Simulation summary

## Ag2MgO3 in I-4m2, No. 119
DFT (r2SCAN) results
density: 5.83 g/cm³
energy above competing phases: 73 meV/atom
cohesive energy: 3.68 eV/atom
states at Fermi level: 0.26 per eV per atom

## NaV2F6 in P42/mnm, No. 136
DFT (r2SCAN) results
energy of formation: -3.19 eV/atom

## LiMn2O4 in Pmc21, No. 26
r2SCAN+U results
volume: 9.7 Å³/atom
lab value: LiMn2O4 (Fd-3m): volume = 10.01 Å³/atom (295 K, diffraction)

## vacancy-ordered double perovskite Rb2PtBr6 in Fm-3m, No. 225, anion: Br
r2SCAN+rVV10 results
energy of hydrolysis to HBr: 0.95 eV per H₂O

## MnSbTe in P213, No. 198
DFT (r2SCAN) results
density: 6.39 g/cm³
states at Fermi level: 0.28 per eV per atom

## KNbCl6 in Cc, No. 9
hybrid DFT (HSE06) results
calculated least direct gap: 3.35 eV

## K2Fe2F13 in P-1, No. 2
DFT (r2SCAN) results
density: 2.95 g/cm³
energy above competing phases: 47 meV/atom
cohesive energy: 3.52 eV/atom

## MnAlF5 in Cmcm, No. 63, u: 9.1, double counting: following, kelvin: 600
PBEsol+DMFT at 600 K with U = 9.1 eV, paramagnetic results
paramagnet's largest lasting local moment along one axis by DMFT: 4.9 μB
largest instantaneous local moment along one axis by DMFT: 4.94 μB

## YZrCu2In in P42/mnm, No. 136
DFT (r2SCAN) results
energy of formation: -0.36 eV/atom

## CsClO3 in R3m, No. 160
DFT (r2SCAN) results
energy of formation: -0.83 eV/atom
lab value: formation enthalpy = -411.7 kJ/mol (298.15 K, National Bureau of Standards evaluation of thermochemical measurements)

## CsBeCl3 in P31, No. 144
r2SCAN+rVV10 results
density: 3.09 g/cm³
cohesive energy: 3.73 eV/atom

## Ni6Zn2CN in P4/mmm
DFT (r2SCAN) results
energy of formation: -0.11 eV/atom